DFT results

Formula  Symmetry  System  measured  Functional  Remark  Result
(1 0 0) tetragonal yttrium oxychloride surface  -  9.8 Å thick  -  GGA-PBEsol  -  electron affinity χ 1.76 eV
CaF2-type nickel disilicide  -  -  volume 13.17 Å³/atom (diffraction)  LDA  -  volume per atom 12.8 Å³/atom
(0 1 0) orthorhombic TaTi surface  Cmmm  4.6 Å thick  -  vdW-DF-cx  -  electronic density of states near the Fermi level (within about 0.2 eV) 1.908 states/eV per atom
(101̄0) wurtzite aluminum antimonide surface  P6₃mc  11.3 Å thick  bulk AlSb (phase not stated): band gap 1.6 eV (indirect, approximate absorption edge, optical absorption)  HSE06@PBE  -  calculated bandgap energy 1.58 eV
(112̄0) trigonal CrFeTe₂ surface  P3̄m1  6.0 Å thick  -  LDA  doubtful: it includes the strain energy of another functional's geometry  surface formation energy 1.12 J m-2
monoclinic ordered GaSe₀.₆₂₅S₀.₃₇₅  Cm  2D sheet, 2 ML  -  HSE06@PBE  -  calculated bandgap energy 2.44 eV
delta-TiH2  Fm-3m  (111) surface, 7.7 Å film  -  r²SCAN  -  electronic density of states near the Fermi level (within about 0.2 eV) 0.647 states/eV per atom
Al3AsSb2  I-4m2  -  -  LDA  doubtful  volume per atom 26.3 Å³/atom
(1 1 0) zinc-blende mercury selenide surface  F4̄3m  6.6 Å thick  bulk HgSe (F-43m): band gap 0.0 eV (zero-gap material)  HSE06  -  calculated bandgap energy 1.45 eV
(0 1 0) monoclinic AlCu₂InO₄ surface  C2/m  6.2 Å thick  -  SevenNet-l3i5 (machine-learned potential)  -  surface formation energy 0.69 J m-2
Pb4TeSe3  Pm-3m  -  -  LDA  doubtful: it includes the strain energy of another functional's geometry  formation energy referenced to the Fm3̄m phases of PbTe and PbSe 27.64 meV per atom
rhombohedral Cu₃InO₂  R3̄m  -  -  PBE+D3  -  electronic density of states near the Fermi level (within about 0.2 eV) 0.087 states/eV per atom